DFT results

When unstrained TiO2 (anatase, I41/amd) is measured, the electron mass is 1 m_e (approximate).
Task: estimate the GLLB-SC result for bronze-phase TiO$_2$ (biaxial ε$_∥$ = +2.4%, (001) plane).
Answer: electron effective mass 3.43 mₑ

Q: What does PBE give for Y$_2$InN$_3$ (P-3m1, No. 164)?
A: The electron effective mass is 0.31 mₑ.

Task: estimate the PBEsol result for BiNbO$_4$ (P-4m2, No. 115) (remark: doubtful).
Answer: electron effective mass 0.71 mₑ

Task: estimate the PBE+D3(BJ) result for ScSbSe$_2$Te (R3m, No. 160) (uniaxial strain ∥ [1-100]: +1.5%) (remark: doubtful).
Answer: electron effective mass 0.57 mₑ

Task: estimate the r2SCAN result for ordered Hf$_{0.5}$Ti$_{0.5}$O$_2$ (C2/m, No. 12) (biaxial ε$_∥$ = +3%, (001) plane).
Answer: electron effective mass 2.66 mₑ

Task: estimate the PBE result for ordered Zn$_{0.75}$Hg$_{0.25}$S$_{0.75}$Se$_{0.25}$ (Pm, No. 6).
Answer: electron effective mass 0.12 mₑ

Q: What does PBE give for ordered Ga$_{1.5}$In$_{0.5}$O$_3$ (R3, No. 146)?
A: The electron effective mass is 0.19 mₑ.

Task: estimate the r2SCAN result for Cs$_4$BaBr$_6$ (R-3c, No. 167).
Answer: electron effective mass 0.40 mₑ

Experimentally, unstrained InGaZnO4 (R-3m) has an electron mass of 0.2 m_e (Seebeck coefficient against carrier density).
Q: What does PBE give for InGaZnO4 (R3m) (+1% uniaxial strain along [11-20], other dimensions held)?
A: The electron effective mass is 0.17 mₑ.

In experiments on unstrained SiC (α, P63mc), the electron mass is 0.6 m_e (averaged effective mass).
Task: estimate the GFN1-xTB (tight binding) result for 27R-SiC (R3m, No. 160) (biaxial ε$_∥$ = +1%, (0001) plane).
Answer: electron effective mass 0.58 mₑ

Task: estimate the LDA result for ordered In$_{0.5}$Ga$_{0.5}$N (P-4m2, No. 115).
Answer: electron effective mass 0.07 mₑ

Q: What does mBJ give for ordered Mg$_{0.5}$Cd$_{0.25}$Zn$_{0.25}$S (P4mm, No. 99)?
A: The electron effective mass is 0.38 mₑ.

Q: What does PBEsol give for ordered Ba$_{0.5}$Sr$_{0.5}$HfO$_3$ (Cmmm, No. 65)?
A: The electron effective mass is 0.47 mₑ.

In the lab, SiO2 (amorphous) shows an electron mass of 0.5 m_e (film, tunnelling effective mass, thermally grown thin oxide, Fowler-Nordheim tunnelling).
Q: What does RPBE give for SiO2 (P6222)?
A: The electron effective mass is 0.52 mₑ.

Task: estimate the SCAN result for ordered NaBr$_{0.75}$Cl$_{0.25}$ (Pm-3m, No. 221) (biaxial ε$_∥$ = +1%, (001) plane).
Answer: electron effective mass 0.35 mₑ

Q: What does PBEsol+D3 give for Cu$_2$Se (Pn-3m, No. 224) (at p = 1.5 GPa)?
A: The electron effective mass is 0.24 mₑ.